| compound | symmetry | method | bulk modulus [GPa] | measured |
|---|---|---|---|---|
| Co₂Fe₅ | R3̄m, no. 166 | r2SCAN | 196 | - |
| Nb4O5 | P42/nmc | r2SCAN | 247 | - |
| W4Tc | I4/m | r2SCAN | 320 | - |
| B20 FeGe | - | PBEsol | 188 | bulk modulus 130 GPa (cubic B20, 295 K, high-pressure synchrotron powder diffraction) |
| Ga₂Na₂Te₃ | C2/m, no. 12 | r2SCAN | 24 | - |
| TcLiO₄ | P1̄, no. 2 | r2SCAN | 28 | - |
| V₈CuO₂₀ | Amm2, no. 38 | r2SCAN | 67 | - |
| Fe4ZrO8 | C2 | r2SCAN | 134 | - |
| Tc₃GaCu₃YO₁₂ | R3̄, no. 148 | r2SCAN+U | 228 | - |
| Ti21W28C34 | R3 | r2SCAN | 302 | - |
| GaSc₂Sr₂BaLiAs₂O₅ | Cmme, no. 67 | r2SCAN | 82 | - |
| MnMgKF₆ | Cccm, no. 66 | r2SCAN+U | 74 | - |
| Ni₈Sr₃B₈ | C2/m, no. 12 | r2SCAN | 88 | - |
| Au₄Ti | I4/m, no. 87 | r2SCAN | 158 | - |
| Co₃Zr₃Ge₂As | P6̄2m, no. 189 | r2SCAN | 153 | - |
| ZnCoBaAs₂ | Imma, no. 74 | r2SCAN | 54 | - |